Benchmark for C18H20Ag2N8 (P-1)

Volume. Calculations give 9.7 Å³/atom with r2SCAN+rVV10. Measurements give 10.81 Å³/atom (273 K, diffraction).